Simulation summary

At the DFT-PBEsol level, CaAg4P2 (Cmmm) shows a volume per atom of 17.7 Å³ per atom.
According to PET-OMat-S (machine-learned potential), barium zirconium oxide (I4/mcm, no. 140) (remark: doubtful) has a volume per atom of 15.2 Å³ per atom. Measurements on BaZrO3 (Pm-3m) find a volume of 14.73 Å³/atom (diffraction).
At the DFT-r2SCAN level, Al₆N₅As (R3, no. 146) shows a volume per atom of 12.0 Å³ per atom.
At the PET-MAD-S 1.6 (machine-learned potential) level, InGaO3 (P61) shows a volume per atom of 15.7 Å³ per atom. Experimentally, InGaO3 (P63/mmc) has a volume of 11.42 Å³/atom (diffraction).
At the DFT-HSE06 level, the cesium rhodium nickel sulfide Cs₂Rh₂NiS₄ (Cmme, no. 67) shows a volume per atom of 25.7 Å³ per atom.
At the DFT-r2SCAN level, Pt6AgAuZn4 (I4/mmm) shows a volume per atom of 14.9 Å³ per atom.
According to MS1, NiAs-type scandium monotelluride (-1.6% [112̄0] uniaxial strain) has a volume per atom of 25.6 Å³ per atom.
According to PET-OMat-S (machine-learned potential), the tantalum zinc tin carbide Ta₄ZnSnC₂ (P6̄m2, no. 187) has a volume per atom of 15.2 Å³ per atom.
At the MS0 level, Zr₂N₂O (I4/mmm, no. 139) shows a volume per atom of 17.7 Å³ per atom.
According to Stillinger-Weber (force field), ordered Hg₀.₂Zn₀.₈Se₀.₂Te₀.₈ (Cm, no. 8) (pressure: 3 GPa) has a volume per atom of 26.9 Å³ per atom.
At the rVV10 level, thiourea (CH4N2S) phase VI (Pnma) (at 1 GPa) shows a volume per atom of 9.9 Å³ per atom.
At the DFT-PBEsol level, CaS₂O₅ (C2/c, no. 15) shows a volume per atom of 15.6 Å³ per atom.
According to DFT-PBEsol, NbPt2 (Immm) has a volume per atom of 15.5 Å³ per atom. Measurements on it find a volume of 15.60 Å³/atom (diffraction).
According to SevenNet-0 (machine-learned potential), Hf₆CN₂ (P3̄1m, no. 162) has a volume per atom of 15.8 Å³ per atom.
At the DFT-PBEsol level, ScIn₂B₂N₅ (Cm, no. 8) shows a volume per atom of 10.6 Å³ per atom.
At the DFT (LDA) level, MoO3-II (P21/m) shows a volume per atom of 11.8 Å³ per atom. Measurements on MoO3 (Pnma) find a volume of 12.68 Å³/atom (diffraction).